When lanthanum nickel tin oxide (La2NiSnO6) (P4/mmm) (under an applied pressure of 6 GPa) is calculated with DFT-PBEsol, the D(E) averaged from about 0.2 eV below to about 0.2 eV above E_F is 0.168 states/eV per atom, the electron spin polarization in an energy window around E_F is 10.81 % and the maximum site-projected spin moment is 0.401 Bohr magnetons. We ran DFT-PBE on Sc2In3Al3N8 (Cmm2) (+0.75% shear strain between [100] and [001]) and found that its calculated energy gap is 1.55 eV. We ran SevenNet-l3i5 (machine-learned potential) on the Mn-Pt-Ni compound MnPtNi6 (Fm-3m) (uniaxial [001] strain of -0.75%) and found that its mean atomic volume is 11.6 Å³ per atom. We ran MACE-MPA-0 (machine-learned potential) on ordered Ga3.5Al0.5NP3 (R3m) and found that its single-crystal elastic constant C44 is 39.50 GPa. We ran LAK on CdAl2O4 (Fd-3m) (on the lattice of CdGa2O4) and found that its calculated energy gap is 3.10 eV. We ran DFT-PBEsol on ordered Mg0.25Zn0.75O (Pm-3m) and found that its calculated energy gap is 1.15 eV. In the lab, Mg0.25Zn0.75O (alloy, P63mc) shows a band gap of 3.83 eV (film, optical absorption). We ran DFT (LDA) on GeTiO4 (P312) and found that its calculated energy gap is 3.88 eV. When magnesium zinc oxide (Mg3Zn4O7) (Cm) (ordered, space group Cm, 48% unlike pairs) is calculated with PBE0@PBE, the calculated energy gap is 4.13 eV. We ran DFT-PBE on PbCaSn2O6 (P4/mmm) (at 16 GPa) and found that its mean atomic volume is 12.6 Å³ per atom. We ran EAM (force field) on fluorite-type purple plague (uniaxial strain ∥ [111]: +1%, transverse dimensions constant) and found that its strain energy is 0.118 meV/atom and its σ_uniaxial (tensile > 0) is 0.207 GPa. When Cd2SbCl (P3m1) is calculated with DFT-PBE, the mean atomic volume is 30.9 Å³ per atom. We ran revPBE on LaTlSSe (R3m) and found that its calculated energy gap is 1.99 eV. When YScO3 (C2/m) (at 12 GPa) is calculated with PET-OMAD-S (machine-learned potential), the mean atomic volume is 11.3 Å³ per atom. When the Nb-Al compound NbAl2 (Fm-3m) is calculated with PW91 (remark: doubtful), the D(E) averaged from about 0.2 eV below to about 0.2 eV above E_F is 1.108 states/eV per atom and the average Fermi velocity is 3.736 10⁵ m/s. When pre-perovskite lead titanate (uniaxial [110] strain of +1%) is calculated with optB88-vdW, the calculated minimum direct energy gap is 2.401 eV. When SiC3 (P-4m2) is calculated with GFN1-xTB (tight binding), the G_H is 221.7 GPa, the VRH Young's modulus is 538.5 GPa, the single-crystal elastic constant C11 is 602.4 GPa, the single-crystal elastic constant C12 is 77.44 GPa and the single-crystal elastic constant C13 is 212.7 GPa. When yttrium lutetium oxide (YLuO3) (P3m1) is calculated with WC, the hole effective mass (harmonic mean over directions) is 0.888 m0. We ran DFT (r2SCAN) on cobalt zirconium phosphide (CoZrP2) (P4/nmm) and found that its D(E) averaged from about 0.2 eV below to about 0.2 eV above E_F is 0.582 states/eV per atom, its G_H is 90.06 GPa, its VRH Young's modulus is 229.5 GPa, its single-crystal elastic constant C11 is 298.5 GPa, its single-crystal elastic constant C12 is 101.5 GPa and its single-crystal elastic constant C13 is 109.3 GPa. We ran DFT (r2SCAN) on barium cadmium bismuth fluoride (BaCdBiF) (P4/nmm) (uniaxial [001] strain of -1%) and found that its mean atomic volume is 26.8 Å³ per atom. When a sheet of GaSbSe3 is calculated with rev-vdW-DF2 (remark: doubtful), the electron affinity is 4.78 eV. We ran DFT-PBEsol on In2Zr4BO (P-3m1) (under an applied pressure of 4 GPa) and found that its mean atomic volume is 17.6 Å³ per atom. We ran DFT (r2SCAN) on Sc3Al (P63/mmc) and found that its mean atomic volume is 21.7 Å³ per atom. We ran DFT-PBEsol on yttrium scandium indium nitride (Y2Sc2InN5) (R3m) and found that its mean atomic volume is 12.7 Å³ per atom. When ordered Zr0.75Hf0.25O2 (P4/mmm) (under an applied pressure of 3 GPa) is calculated with r2SCAN+SOC, the m_e* is 0.90 m0. We ran RPBE on magnesium manganese fluoride (MgMnF4) (Cmmm) and found that its total magnetic moment per atom is 0.83 Bohr magnetons per atom. We ran DFT (LDA) on MgSnO2 (P4mm) and found that its calculated minimum direct energy gap is 1.710 eV. When Pb2SnSeTe2 (P-3m1) (uniaxial [11-20] strain of +1.2%) is calculated with DFT-PBEsol (remark: doubtful: the gap is so narrow that the bands may be crossed or inverted), the calculated minimum direct energy gap is 0.229 eV. We ran PBE+D3(BJ) on MoTaS3Se (P-3m1) and found that its lattice parameter a is 3.258 Å, its cell length c is 24.34 Å, its density is 6.710 g/cc, its average nearest-neighbor distance is 2.455 Å, its minimum distance from S to its nearest neighbors is 2.424 Å and its first-shell S bond distance (max.) is 2.439 Å. We ran MACE-MPA-0 (machine-learned potential) on AlScGeO (R-3m) (remark: doubtful: it relaxed to a cell whose proportions differ from the given one's by over 8%) and found that its ΔH_f is -1.52 eV/atom. When the Tm-Co-Ga compound TmCo2Ga3 (Cmcm) is calculated with DFT-PBE, the ΔH_f is -0.44 eV/atom. We ran DFT-PBE on TaNbO5 (C2/m) and found that its mean atomic volume is 14.1 Å³ per atom. We ran DFT-PBE on ordered GaAs0.6Sb0.4 (R3m) ((0001) in-plane biaxial strain of +1%, no out-of-plane cell relaxation) and found that its strain energy is 1.851 meV/atom and its mean in-plane normal stress in the tension-positive convention is 1.230 GPa.